crystal & space group & system & method & remark & result & expt. \\
\hline
Al$_3$CdMg$_{10}$ & Cm, No. 8 & - & GGA-PBE & - & energy of formation -0.01 eV per atom & - \\
Ba$_3$O$_9$SnTi$_2$ & Pmm2, No. 25 & ε_[010] = +4.5%, uniaxial & rigid-ion Morse (force field) & doubtful & volume 13.5 Å³ per atom & - \\
Al$_2$LaLuO$_6$ & I$\bar{4}$2m, No. 121 & - & GGA-PBE & - & hole mass (harmonic mean over directions) 1.035 m_e & - \\
ordered ZnS$_{0.5}$Se$_{0.5}$ & P3m1, No. 156 & - & r²SCAN+D3(BJ) & - & lowest optical phonon at the zone centre (negative if imaginary) 46.82 cm⁻¹ & - \\
Pd & I4/mmm, No. 139 & - & EAM (force field) & doubtful: it relaxed to a cell whose proportions differ from the given one's by over 8% & bulk modulus 196 GPa & Pd (fcc, Fm-3m): bulk modulus 184 GPa \\
ordered Sn$_{0.5}$Si$_{0.5}$O$_2$ & Cmmm, No. 65 & -1.5% biaxial strain parallel to (001), zero out-of-plane strain & PET-MAD-S 1.6 (machine-learned potential) & - & energy relative to the unstrained cell 8.073 meV/atom; mean in-plane stress, positive in tension -9.097 GPa & - \\
fluorite-type Al2Cu & Fm-3m & - & PET-OMat-S (machine-learned potential) & - & shear modulus (Hill average) 42.31 GPa; Young's modulus (Hill average) 110.5 GPa; elastic constant C11 144.2 GPa; elastic constant C12 70.58 GPa; elastic constant C44 46.44 GPa; Poisson's ratio (Hill average) 0.306 & Al2Cu (I4/mcm): shear modulus 41.4 GPa (4.2 K, ultrasonic pulse-echo), Young's modulus 110 GPa, Poisson's ratio 0.34 \\
GeZrO3 & I4/m & - & rev-vdW-DF2 & - & mean electron mass 0.46 electron masses & - \\
Au$_2$CuSn$_3$ & C2/m, No. 12 & (001) in-plane biaxial strain of +1% & GGA-PBE & - & lattice constant a 13.38 Å; lattice constant b 4.401 Å; lattice constant c 9.180 Å; density 10.00 g/cm³; mean distance to the nearest neighbour 2.745 Å; shortest distance from Au to its first shell of neighbours 2.658 Å & - \\
AgGaSSe & - & nanosheet, using the InGaSSe cell parameters & HSEsol & doubtful: this k-mesh is coarse for a metal & work function 5.59 eV & - \\
Zn$_3$Zr & Pm$\bar{3}$m, No. 221 & - & DFT-LDA & - & density of states within about 0.2 eV of the Fermi level 0.637 states/eV per atom; mean Fermi velocity 4.324 10⁵ m/s & - \\
ordered Mg$_{0.5}$Zn$_{0.5}$O & P3m1, No. 156 & +3% strain along [0001], no Poisson relaxation & PET-MAD-S 1.6 (machine-learned potential) & - & energy relative to the unstrained cell 5.970 meV/atom; uniaxial stress, positive in tension 5.381 GPa & - \\
ordered In$_{0.5}$Ga$_{0.5}$N & P3m1, No. 156 & - & GFN1-xTB (tight binding) & - & volume 15.0 Å³ per atom & - \\
BaH$_2$Te$_2$Ti & Pmm2, No. 25 & +2.25% biaxial strain parallel to (100), zero out-of-plane strain & GGA-PBE & - & calculated band gap 0.18 eV & - \\
Br$_3$Cl$_3$Cs$_2$Os & Fmm2, No. 42 & - & r²SCAN & doubtful: it includes the strain energy of another functional's geometry & energy of formation -1.36 eV per atom & - \\
CaClPSr & Pmmm, No. 47 & using the SrCaPBr cell parameters & GGA-PBEsol & - & lowest optical phonon at the zone centre (negative if imaginary) 73.77 cm⁻¹ & - \\